crystal & space group & case & method & result & measured \\
\hline
2H-tin(IV) sulfide & - & - & optB88-vdW & C33 33.05 GPa; C44 12.89 GPa; ν (Hill average) 0.251 & C33 39 GPa (2H (also labelled 1T), trigonal berndtite, single crystal, 295 K, rho*v_L^2 from time-domain Brillouin scattering velocity) \\
Ca2AsCl & P3m1 & - & PBE+D3 & C33 66.07 GPa; C44 1.24 GPa & - \\
SnCuPF & P4/mmm & - & DFT (r2SCAN) & C33 313.2 GPa; C44 22.93 GPa; ν (Hill average) 0.282; longitudinal sound speed in the polycrystalline material 4.809 km/s; transverse sound velocity v$_{t}$ of the polycrystalline aggregate 2.649 km/s; Debye temperature derived from elastic moduli 340.6 K & - \\
YSc$_{2}$InN$_{4}$ & I4/mmm & - & DFT (r2SCAN) & C33 339.3 GPa; C44 135.1 GPa; ν (Hill average) 0.230; longitudinal sound speed in the polycrystalline material 7.886 km/s; transverse sound velocity v$_{t}$ of the polycrystalline aggregate 4.670 km/s; Debye temperature derived from elastic moduli 661.9 K & - \\
STAS (Sr$_{3}$Al$_{3}$Si$_{2}$TaO$_{14}$) & - & using the Sr$_{3}$Ga$_{3}$Si$_{2}$TaO$_{14}$ cell parameters & DFT-PBEsol & C33 185.3 GPa; C44 54.92 GPa; ν (Hill average) 0.263; longitudinal sound speed in the polycrystalline material 5.940 km/s; transverse sound velocity v$_{t}$ of the polycrystalline aggregate 3.367 km/s; Debye temperature derived from elastic moduli 473.0 K & - \\
barium aluminum tantalate & P4/mmm & - & DFT-PBE & C33 211.5 GPa; C44 118.2 GPa; ν (Hill average) 0.226; longitudinal sound speed in the polycrystalline material 6.362 km/s; transverse sound velocity v$_{t}$ of the polycrystalline aggregate 3.786 km/s; Debye temperature derived from elastic moduli 528.6 K & - \\
Zn$_{2}$STe & R3m & - & DFT-PBEsol & C33 115.5 GPa; C44 23.20 GPa; ν (Hill average) 0.303; longitudinal sound speed in the polycrystalline material 4.325 km/s; transverse sound velocity v$_{t}$ of the polycrystalline aggregate 2.300 km/s; Debye temperature derived from elastic moduli 267.3 K & - \\
ScIn$_{3}$O$_{6}$ & R3 & - & DFT (LDA) & C33 231.8 GPa; C44 69.94 GPa; ν (Hill average) 0.333; longitudinal sound speed in the polycrystalline material 6.484 km/s; transverse sound velocity v$_{t}$ of the polycrystalline aggregate 3.248 km/s; Debye temperature derived from elastic moduli 471.6 K & - \\
GaAlSb$_{2}$ & R3m & - & DFT-PBE & C33 95.76 GPa; C44 25.73 GPa; ν (Hill average) 0.243; Vickers hardness (empirical model) 4.375 GPa; longitudinal sound speed in the polycrystalline material 4.266 km/s; transverse sound velocity v$_{t}$ of the polycrystalline aggregate 2.484 km/s & Al0.5Ga0.5Sb (alloy, F-43m): Knoop hardness 335 kgf/mm², or 3.29 GPa (polycrystal) \\
KLaTi$_{2}$O$_{6}$ & P4/mmm & - & DFT-PBEsol & C33 380.6 GPa; C44 113.4 GPa & - \\
Cu2GaAlO4 & P-3m1 & - & DFT-PBEsol & C33 539.0 GPa; C44 33.43 GPa; ν (Hill average) 0.322; longitudinal sound speed in the polycrystalline material 6.840 km/s; transverse sound velocity v$_{t}$ of the polycrystalline aggregate 3.505 km/s; Debye temperature derived from elastic moduli 534.9 K & - \\
TaSi$_{4}$C$_{5}$ & P3m1 & - & GFN1-xTB (tight binding) & C33 381.7 GPa; C44 71.07 GPa & - \\
Janus SnSSe & - & - & PBE+D3(BJ) & C33 30.47 GPa; C44 10.86 GPa & - \\
Ge4PbC3 & P3m1 & - & GFN1-xTB (tight binding) & C33 251.7 GPa; C44 32.95 GPa & - \\
B$_{2}$NP & P$\bar{6}$m2 & - & DFT (LDA) & C33 34.48 GPa; C44 12.15 GPa & - \\
tungsten(IV) oxide & P6$_{3}$/mmc & - & r²SCAN+rVV10 & C33 63.06 GPa; C44 13.96 GPa; ν (Hill average) 0.260 & - \\